When CaSe in Pm3̄m is calculated with DFT-r2SCAN, the directionally averaged hole effective mass (harmonic mean) is 0.326 mₑ. When KBaP in F4̄3m is calculated with DFT-r2SCAN (remark: doubtful: two programs disagree under PBEsol), the real refractive index (193 nm) is 1.482. When Tl₂SnBr₆ in Fm3̄m is calculated with DFT-PBEsol (remark: doubtful), the directionally averaged hole effective mass (harmonic mean) is 1.034 mₑ. When Nb₂GaC MAX phase in P6₃/mmc (+0.8% uniaxial strain along [11-20]) is calculated with DFT-HSE06, the calculated energy gap is 0.00 eV. We ran rSCAN on orthorhombic CsPbBr3 in Pnma (-2.4% uniaxial strain along [010]) and found that its 50th-percentile optical transition energy is 6.372 eV. When Ag2Sn5 in C2/m is calculated with DFT-PBEsol, the ΔE_f is 0.02 eV/atom. When Li₂CdPbO₄ in Imma (Imma order with 46% unlike pairs) is calculated with DFT-PBEsol, the average volume per atom is 11.8 Å3/atom. When Ni₃Ag₂Cu₂ in C2/m is calculated with DFT (LDA), the net spin moment is 0.00 μB/atom. When CoCu in P3̄m1 (at 10 GPa) is calculated with rSCAN, the net spin moment is 0.89 μB/atom. When an isolated sheet of ThNI is calculated with DFT-HSE06, the CBM depth below vacuum is 2.67 eV. When Pb₃Hg₅S₇Se in P3m1 is calculated with PET-OMat-S (machine-learned potential), the average volume per atom is 30.6 Å3/atom. When ZnPb₃S₄ in R3̄m is calculated with PET-OMAD-S (machine-learned potential), the bulk modulus B_0 is 60 GPa. When CaCdNb₄O₁₂ in C2/m (-1.5% uniaxial strain along [010]) is calculated with DFT-r2SCAN, the strain energy is 1.734 meV atom⁻¹ and the σ_uniaxial (tensile > 0) is -2.729 GPa. When C₂Cl₁₆Si₆ in P1̄ (at 1.5 GPa) is calculated with rVV10 (remark: doubtful), the directionally averaged hole effective mass (harmonic mean) is 2.902 mₑ. We ran DFT-HSE06 on B20 CrGe in P2₁3 (spins tetrahedral) and found that its calculated energy gap is 0.00 eV. When TiCo₄Cu in F4̄3m is calculated with SevenNet-l3i5 (machine-learned potential), the average volume per atom is 12.0 Å3/atom. When Al5GaP5As in Pmm2 (+6.75% shear strain between [001] and [010]) is calculated with SCAN+rVV10, the m_e* is 0.33 mₑ. We ran MACE-MPA-0 (machine-learned potential) on Pt₂VTeSe₅ in Cm and found that its G_H is 12.52 GPa, its VRH Young's modulus is 33.54 GPa, its ν (Hill average) is 0.340, its aggregate compressional wave velocity V_P is 2.618 km/s, its shear sound speed (polycrystalline) is 1.289 km/s and its Θ_D (elastic) is 150.2 K. We ran DFT (LDA) on TaFe₄Hg in F4̄3m (on the lattice of TaFe4Zn) and found that its electronic density of states near the Fermi level (within about 0.2 eV) is 0.917 states/eV per atom, its spin polarisation near the Fermi level is -31.83 % and its maximum spin magnetic moment on a single atom is 1.291 μB. In experiments on unstrained PdSn3 (Cmce), the volume is 22.60 Å³/atom (diffraction). We ran DFT-PBEsol on PdSn3 in Pmmn (+1% biaxial strain in the (001) plane) and found that its average volume per atom is 23.0 Å3/atom. We ran DFT-PBEsol on MnP-type MoAs in Pnma (+1.5% uniaxial strain along [010]) and found that its calculated energy gap is 0.00 eV. We ran r²SCAN+rVV10 on BaYRe₄P₄ in P4/mmm (at 3 GPa) and found that its electronic density of states near the Fermi level (within about 0.2 eV) is 0.501 states/eV per atom. When CaRh₃Ge₂ in P6/mmm (-3% uniaxial strain along [0001]) is calculated with AM05 (remark: doubtful: the k-mesh, or the interpolation on it, may be too coarse), the electronic density of states near the Fermi level (within about 0.2 eV) is 0.320 states/eV per atom. When ZrO₂ in P4₂/nmc (+1.5% shear strain between [001] and [110]) is calculated with rigid-ion Morse (force field) (remark: doubtful), the strain energy is 0.859 meV atom⁻¹ and the shearing stress is 1.667 GPa.